Calculated properties

crystal & symmetry & measured & functional & result \\
\hline
KVCl6 & F-43m & - & HSE06 & calculated band gap 1.8 eV \\
Cs2HfI6 & Fm-3m & volume = 43.46 Å³/atom (diffraction) & PBE & atomic volume 48 Å³/atom \\
Rb$_2$V$_2$OS$_2$ & I4/mmm & - & r²SCAN+rVV10 & mass density 4.19 g cm⁻³; crystal binding energy relative to isolated atoms 4.47 eV atom⁻¹ \\
FeTiSiO$_5$ & Cc & - & PBEsol & calculated band gap 0.6 eV \\